KFeO2 (I-4); r2SCAN+U; computed direct gap Eg^dir: 3.08 eV
AuGaBr4 (C2221); DFT (r2SCAN); formation enthalpy: -0.66 eV/atom
WOBr4 (I4); hybrid DFT (HSE06); computed VBM–CBM gap: 1.81 eV
ScZr2Br2Cl5 (C2); hybrid DFT (HSE06); computed VBM–CBM gap: 0.70 eV
Ba2CaWO6 (C2/m); r2SCANh; computed direct gap Eg^dir: 4.19 eV; computed band gap with SOC: 4.17 eV; volumetric mass density: 6.70 g/cm^3; ΔE vs. competing phases: -70 meV/atom [experiment: Ba2CaWO6 (I4/m): optical gap 3.6 eV (at room temperature, from the onset of optical absorption), band gap 3.6 eV (powder, diffuse reflectance)]
HgAlCrS4 (Imma); DFT (r2SCAN); computed direct gap Eg^dir: 1.42 eV
BaBeSi2Te6 (P1), element: Ba; PBEsol, harmonic; minimum PBEsol ω_opt at Γ (< 0 if imaginary): 40 cm⁻¹; GGA-PBEsol frequency of the top Gamma-point phonon excluding the LO shift: 458 cm⁻¹; minimum phonon wavenumber over wave vectors that double the unit cell (DFT-PBEsol, negative when imaginary): 21 cm⁻¹; largest imaginary phonon frequency from PBEsol (shown as negative, 0 if none): 0 cm⁻¹; maximum lattice vibrational frequency at the PBEsol level: 466 cm⁻¹; average phonon frequency (PBEsol): 167 cm⁻¹
Mn2SeS (R3m); DFT (r2SCAN); site magnetic moment (max.): 4.17 Bohr magnetons; magnetization: 0.00 T; E(lowest non-FM order) − E(FM): -167 meV per magnetic atom
La3CI5 (P-1); r2SCAN+rVV10; average volume per atom: 37.6 Å³/atom
LiAl3P2Se2 (P-4m2); r2SCAN+rVV10; volumetric mass density: 2.97 g/cm^3; ΔE vs. competing phases: 10 meV/atom; cohesive energy Ec: 4.15 eV/atom
Mg3UN4 (I4/mmm); DFT (r2SCAN); volumetric mass density: 6.67 g/cm^3; ΔE vs. competing phases: -153 meV/atom; cohesive energy Ec: 5.03 eV/atom
CuTaS2 (R3m); DFT (r2SCAN); formation enthalpy: -0.83 eV/atom
GdPd5In4 (P4/m); DFT (r2SCAN); volumetric mass density: 10.43 g/cm^3; cohesive energy Ec: 4.04 eV/atom; total density of states (TDOS) at EF: 0.30 per eV per atom
Sr3Fe2ScO8 (P4/mmm); DFT (r2SCAN); average volume per atom: 13.1 Å³/atom
RaPtI6 (C2/c), gap: HSE06, wavelength: 589, thickness: 500; r2SCAN+rVV10 with independent particles and HSE06's gap, where absorption reaches 1 per μm (remark: by direct transitions alone, 0.40 eV above the indirect gap); absorption onset (α = 1 μm⁻¹): 1.70 eV
U4Ir7Si6 (Im-3m); DFT (r2SCAN); net spin moment: 0.00 μB per atom
Sr2MnAs2 (Ibam); r2SCAN+rVV10; volumetric mass density: 4.69 g/cm^3; ΔE vs. competing phases: -48 meV/atom; cohesive energy Ec: 3.88 eV/atom
BiMg2AlO6 (C2/m); DFT (r2SCAN); average volume per atom: 11.3 Å³/atom
RbTlMo2O8 (P-3); DFT (r2SCAN); computed VBM–CBM gap: 3.58 eV
Mg2CrReO6 (R3); r2SCAN+rVV10; site magnetic moment (max.): 2.35 Bohr magnetons; magnetization: 0.00 T; E(lowest non-FM order) − E(FM): -29 meV per magnetic atom
CsGaSe2 (I-42d); DFT (PBE); computed VBM–CBM gap: 1.67 eV
AlH3TeO6 (P63); r2SCAN+rVV10; volumetric mass density: 4.02 g/cm^3; ΔE vs. competing phases: 57 meV/atom; cohesive energy Ec: 4.34 eV/atom
U2Co5B4 (Fmmm), compare: mixture; DFT (LDA); computed LDA band gap: 0.00 eV
BaMg2Pt (Cmcm); DFT (PBE); formation enthalpy: -0.59 eV/atom